DFT results

| Crystal | Symmetry | Case | Functional | Remark | Result | measured |
|---|---|---|---|---|---|---|
| BiSbSe3 | Immm, orthorhombic | - | MACE-MPA-0 (machine-learned potential) | - | wavenumber of the lowest-lying optical phonon at the Brillouin zone centre (negative if imaginary) -83.54 cm⁻¹ | - |
| stishovite (SiO2) | P42/mnm | +2.4% uniaxial strain along [110] | DFT-PBE | without LO-TO splitting | maximum zone-center phonon frequency (no LO-TO splitting) 885 cm⁻¹ | unstrained SiO2 (P42/mnm): highest zone-centre phonon 966.2 cm⁻¹ (Raman) |
| Pt2Ir2SiGe3 | Pm, monoclinic | - | DFT-PBEsol | - | ΔH_f -0.54 eV per atom | - |
| hafnium titanium nitride (Hf2Ti3N5) | I4/mmm, tetragonal | - | DFT-PBEsol | - | ΔH_f -1.93 eV per atom | - |
| TaSSe | R3m | - | r2SCAN+D3(BJ) | - | V/N 20.7 Å^3/atom | - |
| FeSe (iron selenide) | Cmme, orthorhombic | (001)-plane biaxial strain: -1.2% | LAK | - | magnetization M 0.00 μ_B/atom | - |
| SnSi3O8 | Immm, orthorhombic | - | DFT-r2SCAN | doubtful: it includes the strain energy of another functional's geometry | ΔH_f -2.54 eV per atom | - |
| In2GaAs3 | P3m1 | +1.5% biaxial strain in the (0001) plane | PET-OMat-S+D3(BJ) (machine-learned potential) | - | V/N 27.3 Å^3/atom | - |
| MgZnSi2N4 | Pc, monoclinic | at 20 gigapascals | DFT (LDA) | - | hole eff. mass (directional harmonic avg.) 1.091 mₑ | - |
| In4O4SeS | P-6m2, hexagonal | (0001)-plane biaxial strain: +0.5% | DFT-r2SCAN | - | V/N 15.4 Å^3/atom | - |
| lead hafnium fluoride (Pb3HfF10) | Pmmm, orthorhombic | - | BLYP | doubtful | hole eff. mass (directional harmonic avg.) 1.797 mₑ | - |
| YSeH | P-6m2, hexagonal | (0001)-plane biaxial strain: +0.5% | revPBE | - | calculated band-gap energy 1.54 eV | - |
| rubidium gold gallium fluoride (Rb2AuGaF6) | Fm-3m, cubic | - | DFT-PBE | doubtful: it includes the strain energy of another functional's geometry | ΔH_f -2.23 eV per atom | - |
| cubic perovskite strontium cobaltite | - | (111)-plane biaxial strain: -2% | DFT-PBEsol | - | V/N 10.5 Å^3/atom | unstrained SrCoO3 (Pm-3m): volume 11.23 Å³/atom (diffraction) |
| LaLuO3 | P3m1 | +2.4% biaxial strain in the (0001) plane | DFT-PBE | - | calculated direct band gap 4.330 eV | LaLuO3 (Pnma): optical gap 5.6 eV (at an unstated temperature, on a single crystal) |
| Pt2Pd2GeSi3 | Pm, monoclinic | [001] axis strained by +3%, remaining dimensions unchanged | DFT-r2SCAN | - | N(E) within ~0.4 eV of E_F 0.268 states/eV per atom; elastic strain energy 10.57 meV atom⁻¹; axial stress under uniaxial loading (tensile positive) 7.090 GPa | - |
| In3Al4P5As2 | Cm | - | DFT-PBE | - | minimum first-shell distance around Al 2.384 Å; d_max from Al to its first coordination shell 2.480 Å | - |
| YAgSTe | Pmm2, orthorhombic | cell parameters taken from ScAgSTe | DFT-PBEsol | doubtful | hole eff. mass (directional harmonic avg.) 0.304 mₑ | - |
| LiI (lithium iodide) | P63mc, hexagonal | - | GW (G₀W₀@PBE) | - | calculated direct band gap 6.247 eV | LiI (P63mc): optical gap 6.12 eV (film, exciton spectrum) |
| gallium aluminum nitride (GaAlN2) | P3m1, trigonal | - | DFT-PBE | - | elastic Debye temperature θ_D 727.2 K | - |
| Ga2SeTe2 | - | two-dimensional crystal, cell parameters taken from Sc2SeTe2 | DFT-r2SCAN | - | workfunction 5.53 eV | - |
| lead copper telluride (PbCuTe2) | P4/mmm, tetragonal | - | DFT-PBEsol | - | ΔH_f 0.10 eV per atom | - |
| tantalum niobium oxide (TaNbO5) | Pmc21, orthorhombic | (010)-plane biaxial strain: +1.2% | PET-MAD-S 1.6 (machine-learned potential) | - | V/N 18.2 Å^3/atom | - |
| titanium indium nitride (Ti3InN) | Pm-3m, cubic | - | SevenNet-0+D3(BJ) (machine-learned potential) | without LO-TO splitting | maximum zone-center phonon frequency (no LO-TO splitting) 338 cm⁻¹ | - |